DFT results

| compound | symmetry | case | observed | method | remark | result |
|---|---|---|---|---|---|---|
| Co2Nb | Fd-3m | - | volume 12.95 Å³/atom (diffraction) | r²SCAN | - | volume 12.4 Å³/atom |
| GaCuSrN | P4/nmm | - | - | mBEEF | - | density of states within about 0.4 eV of the Fermi level 0.308 states/eV per atom |
| HgZnAg2Pd4 | P4/mmm | superlattice period 1 + 1 | - | SOGGA11 | - | density of states within about 0.4 eV of the Fermi level 0.297 states/eV per atom |
| PtCo6Mn | Pmm2 | - | - | PBEsol+DMFT | - | largest lasting moment of a d shell in the paramagnet 1.639 μB; largest instantaneous moment of a d shell 2.603 μB; mass enhancement of the quasiparticles 2.169 |
| FeB-type ZrGe | - | - | - | r²SCAN | - | volume 18.8 Å³/atom |
| InTlHf2Sc4 | P4/mmm | superlattice period 2 + 2 | - | HISS | - | volume 23.2 Å³/atom |
| SbNbO4 | Cmc21 | - | - | GGA-PBEsol | - | formation energy -2.19 eV/atom |
| Ni2CoFe | P4/mmm | - | - | GAM | - | formation energy -0.07 eV/atom |
| CuAgAl2O4 | R-3m | 1 + 1 superlattice | - | SCAN+rVV10 | doubtful | hole mass (harmonic mean over directions) 8.949 m_e |
| matlockite-type BaFI | P4/nmm | - | - | r²SCAN | - | formation energy -3.29 eV/atom |
| Nb2Te2Se | C2/m | - | - | GGA-PBEsol | - | volume 22.1 Å³/atom |
| ScAlTe2 | P-3m1 | 4 + 4 superlattice | - | r2SCAN+D3(BJ)-ATM | - | density of states within about 0.4 eV of the Fermi level 0.481 states/eV per atom |
| Ta2GdLaO8 | P2 | superlattice period 1 + 1 | - | HSE06 | - | calculated band gap 5.50 eV |
| CdPbZr6 | P4/mmm | 1 + 1 superlattice | - | MS1 | - | density of states within about 0.4 eV of the Fermi level 0.956 states/eV per atom |
| InCuSeS | Pm | superlattice period 2 + 2 | - | BEEF-vdW | - | formation energy -0.48 eV/atom |
| ZnNb3 | Pm-3n | - | - | r²SCAN | - | volume 17.0 Å³/atom |